DFT results

| crystal | space group | case | expt. | functional | remark | cell volume per atom [Å3/atom] |
|---|---|---|---|---|---|---|
| Pd10Mn | C2/m | - | - | PET-OMat-S (machine-learned potential) | - | 15 |
| AgNaBeSiSe4 | I-4 | I-4 order with 33% unlike pairs | - | PET-OMat-S (machine-learned potential) | - | 24 |
| Ag2Ir2Ca3SrN2 | Cmmm | - | - | r²SCAN+SOC | - | 20 |
| FeMoTa2 | Fm-3m | - | - | DFT-LDA | - | 15 |
| ZrTeFI | R3m | - | - | HSE06+D3(BJ) | - | 24 |
| Cd2MgP2 | P-3m1 | - | - | SevenNet-0 (machine-learned potential) | - | 21 |
| CuCa2Ge2 | C2/m | -1% uniaxial strain along [100] | - | PET-OMat-S (machine-learned potential) | - | 22 |
| C10H6Cl2N2S2 | P-1 | at 2 GPa | C10H6Cl2N2S2 (P-1) at ambient pressure: volume 12.72 Å³/atom (153 K, diffraction) | rVV10 | - | 11 |
| GaInB2As4 | Cm | at 2.5 GPa | - | SCAN | - | 18 |
| AuRhMn | P4/nmm | - | - | r2SCAN meta-GGA | - | 15 |
| BiPtSe | Pmn21 | - | - | DFT (PBEsol) | - | 23 |
| HfTiAsSb | P3m1 | P3m1 order with 38% unlike pairs | - | PET-OMAD-S (machine-learned potential) | - | 20 |
| W5Nb4 | I4/mmm | +2.4% uniaxial strain along [110] | - | DFT (PBEsol) | - | 16 |
| Ag2Ta | P6422 | - | - | r2SCAN meta-GGA | - | 17 |
| In2ScYN4 | R3m | +2% biaxial strain in the (0001) plane | - | MACE-MPA-0 (machine-learned potential) | - | 13 |
| Sc2MnFeIr2Al2 | P-4m2 | - | - | r²SCAN+rVV10 | doubtful | 15 |
| HfSeI2 | R3m | - | - | DFT (PBEsol) | doubtful: it relaxed to a cell whose proportions differ from the given one's by over 8% | 33 |
| B2 TiPt | - | at 16 GPa | TiPt (Pm-3m) at ambient pressure: volume 16.26 Å³/atom (diffraction) | BEEF-vdW | - | 15 |
| PbTe | Pm-3m | at 3 GPa | PbTe (Fm-3m) at ambient pressure: volume 33.36 Å³/atom (120 K, diffraction) | BEEF-vdW | - | 31 |
| Pt2Se3 | R-3m | -2% biaxial strain in the (0001) plane | - | rev-vdW-DF2 | - | 20 |
| hexagonal molybdenum disilicide | - | -1% uniaxial strain along [11-20] | unstrained MoSi2 (I4/mmm): volume 13.42 Å³/atom (diffraction) | r2SCAN meta-GGA | - | 13 |
| BAl2Sb2As | P3m1 | - | - | r2SCAN meta-GGA | - | 24 |
| CuPt6Cr | Fm-3m | at 2 GPa | - | PET-OMat-S (machine-learned potential) | - | 15 |
| aluminum arsenide (AlAs) | Cmcm | - | AlAs (F-43m): volume 22.67 Å³/atom (diffraction) | SG4 | - | 18 |